Calculated properties

| Compound | Symmetry | System | Theory | Remark | Calculated VBM–CBM gap [eV] | expt. |
|---|---|---|---|---|---|---|
| orthorhombic lanthanum scandate | - | - | HSE06 hybrid DFT | - | 5.89 | band gap = 6.0 eV (onset of optical conductivity) |
| MoNbSe₄ | Pmma, No. 51 | at p = 2 GPa | rVV10 | - | 0.00 | - |
| Ba₂O₉SrTi₃ | P4mm, No. 99 | +1.2% (001) biaxial strain | DFT (PBEsol) | - | 1.75 | - |
| NbReS₈W₂ | Pmm2, No. 25 | +1.6% [001] uniaxial strain | GFN1-xTB (tight binding) | doubtful: it relaxed to a cell whose proportions differ from the given one's by over 8% | 0.61 | - |
| AlAs₆Ga₄In | Cm, No. 8 | +2.4% (001) biaxial strain | DFT (PBE) | doubtful: the gap is so narrow that the bands may be crossed or inverted | 0.06 | - |
| cubic LaCoO3 | Pm-3m | at 10 GPa | r2SCAN meta-GGA | doubtful: the gap is so narrow that the bands may be crossed or inverted | 0.03 | LaCoO3 (R-3c) at ambient pressure: band gap = 0.3 eV (at an unstated temperature, by optical conductivity) |
| ordered In₀.₅Ga₀.₅N | P3m1, No. 156 | - | GW (G0W0@PBEsol) | - | 0.99 | In0.5Ga0.5N (alloy, wurtzite, P63mc): band gap = 1.75 eV (film, 295 K, optical absorption) |
| ordered Bi₂Te₁.₅Se₁.₅ | - | two-dimensional crystal, under an in-plane biaxial strain of +1.5% | r2SCAN+D3(BJ) | - | 1.01 | - |
| MoSeTaTe₃ | - | two-dimensional crystal, uniaxially strained in-plane by +1%, normal to a shortest lattice vector | LDA+SOC | - | 0.00 | - |
| Hf₂KO₆Sc | Amm2, No. 38 | - | DFT (PBE) | - | 3.46 | - |
| BaS₂Sn | P2₁/c, No. 14 | -1% [010] uniaxial strain | DFT (PBEsol) | - | 1.62 | unstrained BaS2Sn (monoclinic, P21/c): band gap = 2.4 eV |
| ordered In₀.₅Ga₀.₅S | P-6m2, No. 187 | - | PBE+D3(BJ) | - | 1.03 | - |
| α-quartz germanium dioxide | P3₂21, No. 154 | - | HSE06@PBE | - | 5.29 | band gap = 6.6 eV (hexagonal, quartz type) |
| LiAlS2 | Pmmm | - | SCAN | - | 0.95 | - |
| InCuO | Aem2 | -1% uniaxial strain along [100] | DFT (PBEsol) | - | 0.00 | - |
| BaPdZnAs2 | C2/m | +1.6% biaxial strain in the (001) plane | revPBE | - | 0.00 | - |
| Ir2Ni6GeSi3 | Pm | - | r2SCAN meta-GGA | - | 0.00 | - |
| Ag₂LiPS₄ | I-42m, No. 121 | - | DFT (PBE) | - | 1.69 | - |
| BN (boron nitride) | Fmm2, No. 42 | - | GW (G0W0@PBE) | - | 4.97 | BN (hexagonal layered, P63/mmc): band gap = 6.08 eV (two-photon excitation spectroscopy) |
| Sc2AlN3 | I4/mmm | +1% uniaxial strain along [110] | r2SCAN0 | - | 2.39 | - |
| cuprite cuprous oxide | - | - | HSE06+D3(BJ) | - | 2.11 | band gap = 2.1 eV (298 K) |
| ordered Sn₀.₅Ge₀.₅O₂ | Cmmm, No. 65 | - | HSE06 hybrid DFT | - | 2.88 | - |
| ordered Hf₀.₇₅Ti₀.₂₅O₂ | Cmmm, No. 65 | - | GW (G0W0@PBE) | - | 3.22 | - |
| ordered W₀.₅Mo₀.₅Se₂ | P-6m2, No. 187 | +2% (0001) biaxial strain | GW (G0W0@PBE) | - | 1.15 | W0.5Mo0.5Se2 (monolayer, P63/mmc): optical gap = 1.57 eV (monolayer, 300 K, photoluminescence) |